Calculated properties

Calculations on Sn4Ge10SiC (P1) with r2SCAN yield a ΔEf of 0.18 eV/atom.
With HSE06, we obtain for Cu2SiSe3 (P2_1/c) ((001)-plane biaxial strain: -0.75%) a calculated smallest valence-to-conduction band gap at the same k-point of 2.022 eV.
Calculations on KNiRhCl6 (P-31c) with PBEsol yield an average volume per atom of 24.9 Å3/atom.
With LAK, we obtain for SbTeO (I4/mmm) a near-Fermi-level density of states (DOS, window half-width ≈ 0.2 eV) of 0.147 states/eV per atom.
When AgAlSe2 (I-42d) is measured, the volume is 23.83 Å³/atom (diffraction). With PET-OMat-S (machine-learned potential), we obtain for AgAlSe2 (P-4m2) an average volume per atom of 25.2 Å3/atom.
Calculations on Pb3Si13 (R3m) with PET-OMat-S (machine-learned potential) yield a frequency of the lowest Γ-point optical mode (negative values denote imaginary frequencies) of 22.73 cm-1.
Calculations on Ag7In (Fm-3m) with WC (remark: doubtful: it includes the strain energy of another functional's geometry) yield a ΔEf of -0.03 eV/atom.
Calculations on Co2PdNi9 (P4/mmm) with AM05 (remark: doubtful: it includes the strain energy of another functional's geometry) yield a ΔEf of 0.02 eV/atom.
Calculations on Y4SeTe2 (R-3m) with PBEsol yield an average volume per atom of 27.8 Å3/atom.
With r2SCAN, we obtain for Pt10NiPd (C2/m) a near-Fermi-level density of states (DOS, window half-width ≈ 0.4 eV) of 0.993 states/eV per atom, a spin polarization near the Fermi level of -1.07 % and a maximum local spin moment of 1.095 Bohr magnetons.
With HSE06, we obtain for HgIn4P4Se (R3m) a calculated band gap Eg of 1.04 eV.
With PET-OMat-S (machine-learned potential), we obtain for Y2S2Te (Immm) an average volume per atom of 30.4 Å3/atom.
With HSE06, we obtain for BiO2 (C2/c) (-1.5% biaxial strain in the (100) plane) a maximum first-shell bond length around bismuth of 2.304 Å and a strain along the (100) plane normal of 0.483 %.
Calculations on Os2Ir (C2/m) with PET-OMat-S (machine-learned potential) (remark: without LO-TO splitting) yield a highest phonon wavenumber at q = 0 (without LO–TO splitting) of 179 cm-1.
With PBEsol, we obtain for chalcopyrite CdSiAs2 (I-42d) an average volume per atom of 23.7 Å3/atom.
Calculations on Ti2Fe2RhPdAl2 (P-4m2) with PBEsol (remark: doubtful) yield a near-Fermi-level density of states (DOS, window half-width ≈ 0.2 eV) of 0.494 states/eV per atom, a spin polarization near the Fermi level of 1.80 % and a maximum local spin moment of 0.468 Bohr magnetons.